When the Li2GeO3(100) surface (Cmc2_1, #36) (thickness t = 9.7 Å) is calculated with HSE06@PBE, the electron affinity χ is 1.84 eV.

When a sheet of InGaSe2 is calculated with HSE06@PBE (remark: doubtful), the ionisation energy is 6.44 eV.

When a neutral Te antisite on the Cd site (TeCd) in hexagonal CdTe (calculated in a cell of 36 atoms) is calculated with r²SCAN, the average outward movement of the atoms coordinating the defect site is 0.204 Å and the largest displacement of a host atom is 0.290 Å.

We ran r²SCAN on the LaNiSi(110) surface (I4_1md, #109) (thickness t = 5.8 Å) and found that its E_surf is 1.22 J m⁻².

We ran rVV10 on a thin film exposing the (001) face of ScLuO3 (slab thickness of about 12 Å, indexed in the ordered cell, O atoms nearest the surface replaced with Se) and found that its electron affinity χ is 4.55 eV.

We ran HSE06@PBE on W3Te5S (Cm, #8) and found that its computed band gap is 1.24 eV.

We ran HSE06@PBE on the Al3PAs2(010) surface (Imm2, #44) (thickness t = 18.0 Å) and found that its ionisation energy is 5.84 eV.

When MoW2Al (Imm2, #44) is calculated with PET-MAD-S 1.6 (machine-learned potential), the E_f is -0.02 eV/atom.

We ran PET-MAD-S 1.6 (machine-learned potential) on the beta-Ag2Te(010) surface (thickness t = 6.8 Å) and found that its E_surf is 0.24 J m⁻².

We ran PET-OMat-S (machine-learned potential) on a neutral N antisite on the C site (NC) in Hf2ZrCN2 (Imm2, #44) (pure-element reservoirs, 30-atom supercell) and found that its formation enthalpy is -1.45 eV.

We ran EAM (force field) on the hexagonal close-packed Zr(0001) surface (thickness t = 10.2 Å) and found that its E_surf is 1.28 J m⁻². In the lab, Zr (α (hcp), P63/mmc) shows a mean surface energy of 1.9 J/m².

We ran optB88-vdW on the PtPb4(001) surface (Ccce, #68) (thickness t = 13.4 Å) and found that its WF is 3.90 eV.

When a sheet of TaSn3Se8 (P2/m) (2 layers) is calculated with r²SCAN+rVV10, the density of electronic states g(E) within roughly 0.2 eV on either side of the Fermi level is 0.151 states/eV per atom.

When the Mo2Fe(001) surface (Fmmm, #69) (thickness t = 12.9 Å) is calculated with PBE, the average nearest-neighbor distance is 2.591 Å, the z_max − z_min of the slab's atomic positions is 10.56 Å and the shortest interatomic distance is 2.575 Å.

When the γ-AlH3(010) surface (thickness t = 11.0 Å) is calculated with HSE03, the computed band gap is 3.72 eV. As measured, bulk AlH3 (R-3c) has an optical gap of 3.72 eV (powder, UV-vis diffuse reflectance absorption edge).

We ran PBEsol on a (100) film of AgCuIn4 (about 10 Å thick, with Sn for the outermost In) and found that its average nearest-neighbor distance is 2.731 Å, its separation of the outermost nuclei along the surface normal is 8.759 Å and its separation between a replacement atom and the closest atom in the rest of the thin film is 2.721 Å.

We ran PBEsol on RuAl2 (I4/mmm, #139) and found that its computed gap between the highest occupied and lowest unoccupied levels is 0.000 eV.

When Y2GeSiO7 (Cm, #8) is calculated with PBEsol, the mass per unit volume is 4.376 g/cm^3, the average nearest-neighbor distance is 1.783 Å, the unit-cell parameter b is 9.043 Å, the c-axis length is 4.846 Å, the conventional unit-cell parameter β is 102.0 deg and the average distance between Y and its 6 nearest neighbours is 2.260 Å.

We ran r²SCAN on Sn3SiGe4 (P-43m) and found that its E_f is 0.06 eV/atom.

When Ti3AlO6 (R3, #146) is calculated with MACE-MPA-0 (machine-learned potential), the volume per atom is 10.2 A^3/atom.

We ran r²SCAN+rVV10 on the (100) surface of TiSi (Cmmm) (10.8 Å film) and found that its WF is 3.92 eV.

When the Ti3CN2(010) surface (Cmmm, #65) (thickness t = 12.7 Å) is calculated with r²SCAN, the average nearest-neighbor distance is 2.081 Å, the z_max − z_min of the slab's atomic positions is 10.81 Å and the shortest interatomic distance is 2.004 Å.

We ran PBE on ZnSnAs2 (P3m1, #156) and found that its bulk elastic modulus is 50 GPa.

We ran HSE06@PBE on the diamond cubic Si(001) surface (Fd-3m, #227) (10.9 Å thick hydrogen-passivated film) and found that its ionisation energy is 5.36 eV.